DFT results

At the HSE06@PBE level, a free-standing 2D crystal of CdI2-type hafnium disulphide (N = 5 layers) shows a calculated energy band gap of 1.91 eV. When bulk HfS2 (P-3m1) is measured, the band gap is 2.02 eV (300 K, transmittance and thermoreflectance).
At the PBEsol level, a GeIrRuSi(1 1 0) slab (P4mm, #99) (d_slab = 6.2 Å) shows a surface energy of 1.53 J/m².
According to LDA, ordered Ba0.5Sr0.5TiO3 (Fm-3m, #225) (remark: doubtful: the cell and its end members may not have kept one structure) has an excess enthalpy over a mechanical mixture of Pm-3m SrTiO3 and Pm-3m BaTiO3 of 6.360 meV atom⁻¹.
According to LDA, a sheet of 2H-TaS2 (P63/mmc) (1 layer) has a cleavage energy E_cl of 0.28 J/m².
According to PBEsol, FeSc3Te2Zr3 (Amm2, #38) (remark: doubtful: it includes the strain energy of another functional's geometry) has an enthalpy of formation of -0.63 eV per atom.
According to PBE+D3, an antimony-for-sulfur substitution in demicheleite-(Cl) (bismuth sulfide chloride) (on 1 of 8 sublattice sites) has a net spin magnetization integrated over the cell of 0.999 μB and a maximum local spin moment of 0.388 μB.
According to PBEsol+D3(BJ), a sheet of Al4Ga2Te3Se3 (remark: doubtful) has an electron affinity (EA) of 3.63 eV.
At the PBE+rVV10L level, HfSSe (P3m1, #156) shows a calculated minimum direct band gap of 1.568 eV.
According to PBEsol, an Al3AuLa(1 0 0) slab (I4mm, #107) (d_slab = 6.5 Å) has an average nearest-neighbor distance ⟨d_NN⟩ of 2.695 Å, a vertical distance between the film's topmost and bottommost nuclei of 4.592 Å and a shortest interatomic contact of 2.459 Å.
According to LDA, AlCu (C2/m, #12) has an average DOS within approximately ±0.2 eV of the Fermi level of 0.328 states/eV per atom.
At the PBEsol level, a B2FeNi(0 1 0) slab (Amm2, #38) (d_slab = 8.6 Å) shows a work function of 4.79 eV.
According to PBEsol, the (11-20) surface of CuPt-ordered Ga2PAs (R3m) (8.0 Å film) has a surface energy of 0.78 J/m².
According to r2SCAN+D3(BJ), an antimony-for-selenium substitution in KNaSe (F-43m, #216) (on 1 of 8 sublattice sites) has a net spin magnetization integrated over the cell of 1 μB and a maximum local spin moment of 0.450 μB.
According to PBE, an alpha-germanium monotelluride(11-20) slab (d_slab = 16.9 Å) has a calculated minimum direct band gap of 0.750 eV.
At the PBE0 level, LiGaSSe (P3m1) shows a calculated energy band gap of 2.38 eV.
According to r²SCAN, a free-standing 2D crystal of PS11Se12W12 has a maximum local spin moment of 0.189 μB.